According to PBEsol, Bi₂Ni₃Sn₂ (space group Cm) (pressurized to 9 GPa) has a volume of 17.6 Å³ per atom.
At the PBE level, AgPb3 (space group Pm-3m) shows a volume of 28.5 Å³ per atom.
According to PBE+U, AgLiNi₂O₄ (space group P6₃/mmc) has a volume of 11.3 Å³ per atom.
At the LDA level, TaCoCuAl (space group Pmm2) shows a volume of 13.0 Å³ per atom.
According to revTPSS, fluorite-type F₂Mg has a volume of 10.0 Å³ per atom. When F2Mg (P42/mnm) is measured, the volume is 10.88 Å³/atom (diffraction).
According to r2SCAN, C₃Si₅ (space group Pm) (pressurized to 6 GPa) has a volume of 11.2 Å³ per atom.
At the MACE-MPA-0 (machine-learned potential) level, Sr2Hg4TlIn (space group R-3m) (-2.4% uniaxial strain along [0001]) shows a volume of 28.2 Å³ per atom.
At the rev-vdW-DF2 level, NbS₂Se₂Sn (space group P3m1) shows a volume of 22.4 Å³ per atom.
According to PBEsol, CCrS (space group Pmn2₁) (-1.5% uniaxial strain parallel to [001]) has a volume of 10.7 Å³ per atom.
According to PET-OMat-S+D3(BJ) (machine-learned potential), Hg3SO6 (space group P3121) (+1.2% biaxial strain in the (0001) plane) has a volume of 15.2 Å³ per atom. In experiments on unstrained Hg3SO6 (P31), the volume is 14.37 Å³/atom (diffraction).
According to PBEsol, alpha-Ga₄GeO₈ has a volume of 10.9 Å³ per atom. Measurements on it find a volume of 10.84 Å³/atom (diffraction).
At the PBEsol level, 2H-CSi shows a volume of 10.4 Å³ per atom. Measurements on it find a volume of 10.34 Å³/atom (diffraction).
At the LDA level, GeSiN2O (space group P21) (-2% biaxial strain in the (100) plane) shows a volume of 12.3 Å³ per atom.
At the PBE level, LaSi₂Ti (space group Pmn2₁) (ε_biax = +0.5% in the (001) plane) shows a volume of 20.0 Å³ per atom.
According to EAM (force field), CoNiPdPt (space group P4mm) has a volume of 12.9 Å³ per atom.
At the PBEsol level, BeGeCTe (space group I212121) (-1.5% biaxial strain in the (010) plane) shows a volume of 16.4 Å³ per atom.
At the PBEsol+D3(BJ) level, BaC₂CdO₆ (space group R3̄m) shows a volume of 13.3 Å³ per atom.
According to PET-OMat-S (machine-learned potential), S₈Sn₃Zr (space group R3̄m) (-0.8% uniaxial strain parallel to [0001]) has a volume of 24.2 Å³ per atom.
According to PBE+D3(BJ), BiClTe (space group P6₃mc) (ε_biax = -0.8% in the (0001) plane) has a volume of 32.1 Å³ per atom.
According to r2SCAN, PtCuAl (space group P3m1) (at 9 GPa) has a volume of 13.3 Å³ per atom.
According to PBE, Mn₃NSn (space group R3̄m) has a volume of 12.7 Å³ per atom.
According to r2SCAN, zinc-blende CdTe (+0.5% uniaxial strain parallel to [001]) has a volume of 35.3 Å³ per atom. Experiment gives unstrained CdTe (F-43m) a volume of 34.01 Å³/atom (diffraction).
According to r2SCAN+rVV10, GeO (space group P4/nmm) has a volume of 13.6 Å³ per atom.
At the PET-OMAD-S (machine-learned potential) level, Mg₂O₄Si (space group I4/mmm) (pressurized to 2.5 GPa) shows a volume of 9.1 Å³ per atom. When Mg2O4Si (Pnma) at ambient pressure is measured, the volume is 10.37 Å³/atom (diffraction).